scheelite-type KIO4: theory against experiment

Lattice constant a: calculated: RPBE 6.033 Å; r²SCANh 5.737 Å; revPBE 6.022 Å; B3LYP 5.859 Å; HSE06 5.815 Å; PBE+D3 5.772 Å; r²SCAN+D3 5.7 Å; HSE06+D3 5.696 Å; PBEsol 5.753 Å; LDA 5.601 Å; PBE0 5.816 Å; PBE 5.864 Å; revPBE+D3 5.814 Å; r²SCAN 5.745 Å | experiment: 5.731 Å (scheelite, 303 K, X-ray powder diffraction); 5.75 Å (tetragonal); 5.73 Å (tetragonal, H0_4)
Static dielectric constant: calculated: HSE06 5.8; LDA 6.62; r²SCAN 5.74; RPBE 7.5; HSEsol 5.84; HSE06+D3 5.58; PBE0 5.85; PBEsol 6.45; r²SCAN0 5.44; PBE 6.409; revPBE+D3 6.05; PBE+D3 6.13; r²SCAN+D3 5.71; B3LYP 5.94 | experiment: 5.09 (scheelite structure, polycrystal, 298 K)
Volume: calculated: RPBE 21.16 Å³/atom; PBE+D3 17.55 Å³/atom; PBEsol+D3 16.6 Å³/atom; PBEsol 17.17 Å³/atom; LDA 15.58 Å³/atom; revPBE 20.83 Å³/atom; PET-OMat-S (machine-learned potential) 18.57 Å³/atom; PBE0 17.86 Å³/atom; HSE06 17.88 Å³/atom; PW91 17.98 Å³/atom; MACE-MPA-0 (machine-learned potential) 18.97 Å³/atom; B3LYP 18.41 Å³/atom; PBE 18.59 Å³/atom; r²SCAN 17.17 Å³/atom | experiment: 17.49 Å³/atom (diffraction)